First-principles data

Q: What does HSE06 hybrid DFT give for ScRh2Pt [P4/mmm]?
A: The bulk modulus B0 is 214 GPa.

Task: estimate the PET-OMAD-S (machine-learned potential) result for strontium gold phosphide (SrAuP) [P6̄m2].
Answer: bulk modulus B0 68 GPa

Task: estimate the PET-OMAD-S (machine-learned potential) result for In₂PSb [C2/m].
Answer: bulk modulus B0 61 GPa

Task: estimate the DFT (PBEsol) result for scandium indium oxide (Sc₃InO) [Pm3̄m].
Answer: bulk modulus B0 108 GPa

Task: estimate the MACE-MPA-0 (machine-learned potential) result for CoPdAgIn [Pmmm].
Answer: bulk modulus B0 116 GPa

Task: estimate the PET-OMAD-S (machine-learned potential) result for FeSi-type cobalt monosilicide.
Answer: bulk modulus B0 226 GPa
As measured, CoSi (P213) has a bulk modulus of 207 GPa.

Task: estimate the HSE06 hybrid DFT result for intermetallic AgRuGa [Pmmm].
Answer: bulk modulus B0 122 GPa

Q: What does DFT-LDA give for MgY2SiO6 [R-3]?
A: The bulk modulus B0 is 190 GPa.

Q: What does DFT (PBEsol) give for intermetallic Pd₂PtAl [P4/mmm]?
A: The bulk modulus B0 is 208 GPa.

Task: estimate the PET-MAD-S 1.6 (machine-learned potential) result for Ti₆TaSiC₄ [P6̄m2].
Answer: bulk modulus B0 175 GPa

Task: estimate the PET-MAD-S 1.6 (machine-learned potential) result for CsRbIBr [Imm2].
Answer: bulk modulus B0 10 GPa

Q: What does SevenNet-l3i5 (machine-learned potential) give for cobalt silver telluride (CoAgTe₄) [P2/m]?
A: The bulk modulus B0 is 38 GPa.